We ran revPBE+D3 on cubic FeNaCs2Cl6 and found that its volume is 28.4 Å³ per atom. In experiments on it, the volume is 27.64 Å³/atom (300 K, diffraction).
We ran revPBE on Ni2LuB2C [I4/mmm, no. 139] and found that its volume is 10.8 Å³ per atom.
We ran LDA on SnZr2C MAX phase [P6_3/mmc, no. 194] and found that its volume is 17.2 Å³ per atom.
When Li2MoO3(TeO3) [P21/c] is calculated with HSEsol, the volume is 11.8 Å³ per atom. Measurements on it find a volume of 12.17 Å³/atom (293 K, diffraction).
When AgTe [Pnma, no. 62] is calculated with optB86b-vdW, the volume is 25.8 Å³ per atom. In experiments on it, the volume is 25.74 Å³/atom (diffraction).
We ran BEEF-vdW on GdCd4O(BO3)3 [Cm] and found that its volume is 12.6 Å³ per atom. In experiments on it, the volume is 12.04 Å³/atom (293 K, diffraction).
When cubic SrTiO3 [Pm-3m] is calculated with GGA-PBE, the volume is 12.2 Å³ per atom. Measurements on it find a volume of 11.91 Å³/atom (diffraction).
We ran BEEF-vdW on antiferroelectric KCN and found that its volume is 24.1 Å³ per atom.
We ran SCAN on Heusler SnMnRh2 and found that its volume is 15.2 Å³ per atom. In experiments on it, the volume is 15.27 Å³/atom (diffraction).
When MoF5 [C2/m, no. 12] is calculated with r²SCAN, the volume is 14.6 Å³ per atom. When MoF5 (C2/m) is measured, the volume is 14.65 Å³/atom (diffraction).
We ran r²SCAN on hexagonal MnAs and found that its volume is 17.4 Å³ per atom. In experiments on MnAs (Pnma), the volume is 16.73 Å³/atom (diffraction).
We ran revTPSS on AlB2-type TbB2 and found that its volume is 12.0 Å³ per atom. Measurements on TbB2 (P6/mmm) find a volume of 12.20 Å³/atom (diffraction).
We ran LAK on covellite CuS and found that its volume is 17.8 Å³ per atom. In the lab, it shows a volume of 16.97 Å³/atom (diffraction).
We ran PET-MAD (a learned potential that was trained on r2SCAN), at its own relaxed structure and not DFT's on gamma-InSe [R3m, no. 160] and found that its volume is 30.2 Å³ per atom.
When monazite-type SrSeO4 is calculated with optB88-vdW, the volume is 14.7 Å³ per atom. When SrSeO4 (P21/c) is measured, the volume is 14.52 Å³/atom (diffraction).
We ran vdW-DF3-opt2 on sulvanite-type NbCu3Se4 and found that its volume is 22.2 Å³ per atom.
When NbInSr2O6 [P2_1/c, no. 14] is calculated with HSE, the volume is 13.3 Å³ per atom. Measurements on it find a volume of 13.35 Å³/atom (diffraction).
We ran r2SCANh on orthorhombic V2C and found that its volume is 10.7 Å³ per atom. In the lab, it shows a volume of 10.99 Å³/atom (diffraction).
When In2Au [Fm-3m, no. 225] is calculated with vdW-DF2, the volume is 29.8 Å³ per atom. As measured, In2Au (Fm-3m) has a volume of 22.91 Å³/atom (diffraction).
We ran r2SCANh on C-type La2O3 and found that its volume is 18.4 Å³ per atom. As measured, La2O3 (Ia-3) has a volume of 18.62 Å³/atom (diffraction).
We ran B3LYP on Sn4As3 [R-3m, no. 166] and found that its volume is 28.0 Å³ per atom. Measurements on it find a volume of 24.76 Å³/atom (diffraction).
We ran r²SCAN on blue vitriol (CuSO4·5H2O) and found that its volume is 8.5 Å³ per atom. Measurements on it find a volume of 8.55 Å³/atom (295 K, diffraction).
When BiRbGeS4 [P2_1/c, no. 14] is calculated with rev-vdW-DF2, the volume is 27.1 Å³ per atom. In experiments on it, the volume is 27.41 Å³/atom (153 K, diffraction).
We ran BEEF-vdW on M'-type TaYO4 and found that its volume is 12.7 Å³ per atom. In experiments on it, the volume is 12.25 Å³/atom (diffraction).
We ran GGA-PBE on alpha-MnS [Fm-3m] and found that its volume is 16.9 Å³ per atom. In the lab, it shows a volume of 17.82 Å³/atom (diffraction).
We ran PET-OMATPES (a learned potential that was trained on r2SCAN), at its own relaxed structure and not DFT's on AlRe2 [I4/mmm, no. 139] and found that its volume is 14.2 Å³ per atom.
When α-quartz-type GaAsO4 [P3_121, no. 152] is calculated with SCAN, the volume is 13.6 Å³ per atom. Experimentally, GaAsO4 (P3121) has a volume of 13.63 Å³/atom (293 K, diffraction).
When A15 GaMo3 is calculated with revPBE, the volume is 15.5 Å³ per atom. When it is measured, the volume is 15.05 Å³/atom (45 K, diffraction).
When filled skutterudite Ru4CeP12 is calculated with optB88-vdW, the volume is 15.8 Å³ per atom.
When NaSi3BO8 [P-1, no. 2] is calculated with optB86b-vdW, the volume is 11.4 Å³ per atom. When NaSi3BO8 (P-1) is measured, the volume is 11.33 Å³/atom (diffraction).
When marcasite-type FeSe2 is calculated with vdW-DF2, the volume is 18.8 Å³ per atom. When FeSe2 (Pnnm) is measured, the volume is 16.51 Å³/atom (148 K, diffraction).
When ZnMn2O4 [I41/amd] is calculated with HSEsol, the volume is 10.5 Å³ per atom. Experiment gives it a volume of 10.80 Å³/atom (diffraction).